Task: estimate the r²SCAN result for GaCaI<sub>3</sub> (No. 12).
Answer: ΔH<sub>f</sub> -1.4 eV per atom

Q: What does HSE12 give for CuInTe<sub>2</sub> (copper indium ditelluride) (No. 122)?
A: The calculated energy band gap is 1.3 eV.
Measurements on it find a band gap of 0.96 eV (approximate).

Task: estimate the PBEsol result for a neutral Pt-site vacancy (V<sub>Pt</sub>) (site 4 of 5) in PdPt<sub>14</sub>Mn (No. 123) (supercell size: 32 atoms).
Answer: mean density of states in a window of roughly ±0.4 eV centred on E<sub>F</sub> 1.304 states/eV per atom, spin polarization near the Fermi level 9.99 % and max. atomic spin moment m<sub>s</sub> 3.689 μ_B

Task: estimate the rVV10 result for W<sub>2</sub>Ta<sub>2</sub>Se<sub>7</sub>Te (No. 6).
Answer: mean density of states in a window of roughly ±0.4 eV centred on E<sub>F</sub> 0.510 states/eV per atom, polycrystalline shear modulus in the Voigt-Reuss-Hill approximation 27.16 GPa, Young's modulus (Voigt–Reuss–Hill average) 68.34 GPa and Poisson's ratio ν<sub>H</sub> in the Hill approximation 0.258

Task: estimate the r²SCAN+SOC result for Hf at the Ca position (Hf<sub>Ca</sub>) (8-fold site) in Ag<sub>5</sub>MgCa<sub>4</sub> (No. 123) (1/16 substitution) (remark: doubtful: it includes the strain energy of another functional's geometry).
Answer: substitution energy 1.0 eV

Task: estimate the LDA+U result for Fe substituting for Ca in CaV2O5 (Pmmn) (1 in 4) (remark: not the ground state).
Answer: calculated max. energy gap near E<sub>F</sub> 1.453 eV and calculated energy gap between occupied and unoccupied states 1.453 eV

Task: estimate the r²SCAN+D3(BJ)-ATM+SOC result for a sheet of Mo2ReS5Te (Cm) (1 layer) (remark: doubtful).
Answer: work function 4.8 eV

Q: What does r²SCAN give for Co at the Cu position (Co<sub>Cu</sub>) in Cu<sub>2</sub>SrO<sub>3</sub> (No. 65) (doped with 25% cobalt)?
A: The unit cell dimension c is 3.495 Å and the change in average atomic volume is 0.609 %.

Task: estimate the PBEsol result for Ba3SiI2 (Fddd).
Answer: average volume per atom 42 Å³/atom
When it is measured, the volume is 43.50 Å³/atom (diffraction).

Q: What does PBEsol give for Ni<sub>4</sub>Co<sub>3</sub>Fe<sub>8</sub>Mn (No. 99) (remark: doubtful)?
A: The ΔH<sub>f</sub> is 0.0 eV per atom.

Q: What does PBEsol give for In<sub>4</sub>Rh<sub>8</sub>CaBa<sub>3</sub> (No. 166)?
A: The mean density of states in a window of roughly ±0.4 eV centred on E<sub>F</sub> is 0.737 states/eV per atom and the formation energy referenced to the R-3m phases of BaRh<sub>2</sub>In and CaRh<sub>2</sub>In is 7.130 meV per atom.

Task: estimate the PBEsol result for a (010) slab of Ni<sub>3</sub>Si<sub>4</sub> (No. 12) (9.0 Å thick layer).
Answer: work function 5.0 eV